Computed values

| Crystal | Symmetry | System | measured | Theory | Remark | Result |
|---|---|---|---|---|---|---|
| SiGe | Cm, no. 8 | at 1 GPa | - | PBEsol | - | lowest Γ-point phonon frequency excluding acoustic modes (imaginary reported as negative) 84.60 cm-1 |
| GaP | - | -2% biaxial strain in the (110) plane | unstrained GaP (F-43m): volume = 20.24 Å³/atom (diffraction) | GFN1-xTB (tight binding) | - | average volume per atom 21.9 A^3/atom |
| Zn$_2$STe | R3m, no. 160 | -0.8% biaxial strain in the (0001) plane | - | Stillinger-Weber (force field) | - | average volume per atom 24.1 A^3/atom |
| A-type La$_2$O$_3$ | - | - | - | WC | doubtful | hole effective mass (harmonic mean over directions) 1.568 mₑ |
| ZrZnI$_6$ | R3, no. 146 | +4.5% shear strain between [11-20] and [1-100] | - | HSE06@PBE | - | calculated energy band gap 2.40 eV |
| NbZr$_2$HfSe$_8$ | R3m, no. 160 | at 4 GPa | - | optB86b-vdW | - | density of states within about 0.4 eV of the Fermi energy 0.421 states/eV per atom |
| Al$_2$GaScN$_4$ | P2/m, no. 10 | - | - | PBEsol | - | calculated energy band gap 1.56 eV |
| PbFe$_4$Si$_3$ | R3, no. 146 | - | - | LDA | - | enthalpy of formation -0.18 eV atom⁻¹ |